{"compound": "Sn2GeSi7", "space_group": "Imm2", "method": "DFT-r2SCAN", "V/N [Å³/atom]": 23}
{"compound": "Mn5FeSn2", "space_group": "Amm2", "method": "DFT-PBEsol", "V/N [Å³/atom]": 13}
{"compound": "MgCdZn3O5", "space_group": "R3m", "method": "MACE-MPA-0+D3(BJ) (machine-learned potential)", "V/N [Å³/atom]": 13}
{"compound": "CoNiGe4", "space_group": "R-3m", "system": "-1% [0001] uniaxial strain", "method": "DFT (LDA)", "V/N [Å³/atom]": 14}
{"compound": "Ba2MnVSb4", "space_group": "I-4m2", "method": "MACE-MPA-0 (machine-learned potential)", "remark": "not the ground state", "V/N [Å³/atom]": 31}
{"compound": "Cu3SbSe4", "space_group": "I-42m", "system": "biaxial ε∥ = +2%, (001) plane", "method": "PET-OMAD-S (machine-learned potential)", "V/N [Å³/atom]": 22, "measured": "unstrained Cu3SbSe4 (I-42m): volume = 22.59 Å³/atom (diffraction)"}
{"compound": "In2NP", "space_group": "P3m1", "method": "DFT-PBE", "V/N [Å³/atom]": 21}
{"compound": "Rb2TlSbCl6", "space_group": "Fm-3m", "method": "DFT-PBEsol", "V/N [Å³/atom]": 34}
{"compound": "Li6SiWS8", "space_group": "P-42m", "method": "DFT-PBE", "V/N [Å³/atom]": 27}
{"compound": "MgCdZn2Te4", "space_group": "Cm", "method": "PBE+D3(BJ)", "V/N [Å³/atom]": 31}
{"compound": "MgHgS2", "space_group": "R3m", "method": "DFT-r2SCAN", "V/N [Å³/atom]": 24}
{"compound": "MgBi2", "space_group": "Cmcm", "method": "DFT-PBE", "V/N [Å³/atom]": 29}
{"compound": "SnMoS4", "space_group": "P-6m2", "system": "biaxial ε∥ = +2%, (0001) plane", "method": "PBE+D3(BJ)", "V/N [Å³/atom]": 20}
{"compound": "BiSbTe3", "space_group": "P3m1", "system": "+4.5% [11-20] uniaxial strain", "method": "rev-vdW-DF2", "V/N [Å³/atom]": 34}
{"compound": "Mo2SeTe3", "space_group": "P3m1", "method": "rev-vdW-DF2", "V/N [Å³/atom]": 24}
{"compound": "monoclinic LaTaO4", "system": "+0.75% [100] uniaxial strain", "method": "PET-OMat-S (machine-learned potential)", "V/N [Å³/atom]": 14, "measured": "unstrained LaTaO4 (P21/c): volume = 13.63 Å³/atom (diffraction)"}
{"compound": "cubic perovskite CaMoO3", "space_group": "Pm-3m", "method": "PET-OMAD-S (machine-learned potential)", "V/N [Å³/atom]": 12, "measured": "CaMoO3 (Pnma): volume = 11.84 Å³/atom (diffraction)"}
{"compound": "HfTiC", "space_group": "R3m", "system": "biaxial ε∥ = -1%, (0001) plane", "method": "DFT-PBE", "V/N [Å³/atom]": 15}
{"compound": "zinc-blende InAs", "space_group": "F-43m", "method": "DFT-PBE", "V/N [Å³/atom]": 29, "measured": "volume = 27.79 Å³/atom (diffraction)"}
{"compound": "Ti2CGe MAX phase", "space_group": "P6_3/mmc", "system": "-0.75% [0001] uniaxial strain", "method": "PET-OMat-S (machine-learned potential)", "V/N [Å³/atom]": 13}
{"compound": "KLaRu2O6", "space_group": "P4/mmm", "system": "biaxial ε∥ = -1%, (100) plane", "method": "DFT-PBEsol", "V/N [Å³/atom]": 12}
{"compound": "alpha-quartz SiO2", "system": "biaxial ε∥ = +0.5%, (0001) plane", "method": "non-SCC DFTB (tight binding)", "V/N [Å³/atom]": 12, "measured": "unstrained SiO2 (P3221): volume = 12.56 Å³/atom (diffraction)"}
{"compound": "In5AsSb4", "space_group": "R3m", "method": "PET-OMAD-S (machine-learned potential)", "V/N [Å³/atom]": 33}
{"compound": "W2IrNi", "space_group": "Pmmm", "method": "SevenNet-l3i5 (machine-learned potential)", "remark": "doubtful: it relaxed to a cell whose proportions differ from the given one's by over 8%", "V/N [Å³/atom]": 14}